Calculated properties

[PET-OMat-S (machine-learned potential)] hexagonal Ni6PGa2 in P-62m: average volume per atom = 11.7 Å3/atom
[PBEsol] rhombohedral TiAl4 (11-20) surface in R-3m, 8.8 Å film: DOS within ~0.2 eV of E_F = 0.722 states/eV per atom
[RPBE] HfZrO4 in I41/a, (110) surface, 7.1 Å film (remark: doubtful: it includes the strain energy of another functional's geometry): surface energy = 0.70 J/m2
[PBE] trigonal Zr2VN3 (10-10) surface in P-3m1, 5.4 Å film (remark: doubtful: it includes the strain energy of another functional's geometry): surface energy = 2.22 J/m2
[PBE0] Cd5S3Se2 in R3m, Sb substituting for Se (site 1 of 2), 16.7% Sb (remark: doubtful: a missing or small moment may come from starting with too little spin, or none): calculated largest spacing between adjacent energy levels near the Fermi level = 0.849 eV, calculated E_gap (HOMO-LUMO) = 0.000 eV, net μ_spin per cell = 0.000 Bohr magnetons, largest local magnetic moment (spin contribution) = 0.000 Bohr magnetons
[PBE] rhombohedral AgAl6 in R-3: DOS within ~0.2 eV of E_F = 0.351 states/eV per atom
[MACE-MPA-0 (machine-learned potential)] HfO2 in P42/nmc, La substituting for Hf, under +0.75% of biaxial strain in the (001) plane, 1 in 8: ΔE_sub = 2.13 eV
[PBE+D4] tetragonal calcium diazenide in I4/mmm, neutral hydrogen in an interstitial position (H_{i}), 24-atom cell, N-rich (remark: doubtful: it includes the strain energy of another functional's geometry): formation energy = 0.84 eV
[r2SCAN] rutile-type calcium bromide in P42/mnm: average volume per atom = 33.7 Å3/atom [experiment: CaBr2 (Pnnm): volume = 32.74 Å³/atom (diffraction)]
[PBE] cubic Li3NbS4 in P-43m: average volume per atom = 28.3 Å3/atom
[PBE] marcasite-type OsP2 in Pnnm, (010) surface, 8.8 Å film (remark: doubtful: the gap is so narrow that the bands may be crossed or inverted): calculated smallest direct gap = 0.613 eV
[LDA] monoclinic SnSSe in P2/m, atomically thin sheet, 2 layers: ionization potential = 6.29 eV
[PBE+D3(BJ)] monoclinic ordered Mg0.8Zn0.2S in C2/m, neutral sulfur vacancy (V_{S}) (next to 6 Mg), 30-atom cell, from the pure elements (remark: doubtful: it includes the strain energy of another functional's geometry): formation energy = 4.78 eV
[optB88-vdW] 3C-SiC in F-43m, (110) surface, 12.3 Å film, hydrogen-capped: ionization potential = 5.31 eV
[HSE06@PBE] γ-lithium aluminum oxide: calculated smallest direct gap = 6.441 eV
[LDA] orthorhombic PbSn3O4 in Pmm2, atomically thin sheet, 2 layers (remark: doubtful): conduction band minimum below the vacuum level = 4.23 eV
[PBEsol] rhombohedral ordered In0.5Ga0.5AlSe3 in R3 (remark: doubtful: the gap is so narrow that the bands may be inverted): hole conductivity effective mass (directional harmonic mean) = 0.478 m_0
[PBEsol] orthorhombic Na2GeS3 in Cmc21: hole conductivity effective mass (directional harmonic mean) = 1.317 m_0
[PBEsol] rhombohedral ordered PbSe0.5Te0.5 (11-20) surface in R-3m, 6.6 Å film: surface energy = 0.54 J/m2
[PBE] HfGeSi2N4O2 in P1: E_f = -1.33 eV/atom
[LDA] rhombohedral zinc germanium nitride in R-3m, neutral nitrogen vacancy (V_{N}), 28-atom cell, from the pure elements (remark: doubtful: it includes the strain energy of another functional's geometry): formation energy = 2.43 eV
[PBE] germanium monoselenide, atomically thin sheet: lattice parameter a = 3.969 angstrom, lattice parameter b = 4.273 angstrom, average nearest-neighbor distance = 2.542 angstrom, z_max − z_min of the atomic positions = 2.609 angstrom, average nearest-neighbor distance around Se (CN = 3) = 2.621 angstrom
[PBE] CaNi2As2 in I4/mmm, (100) surface, 4.1 Å film: DOS within ~0.2 eV of E_F = 0.551 states/eV per atom
[PBE] Ti2InN3 in P-3m1, neutral In-on-Ti antisite, 24-atom cell, from the pure elements (remark: doubtful: it includes the strain energy of another functional's geometry): formation energy = 6.07 eV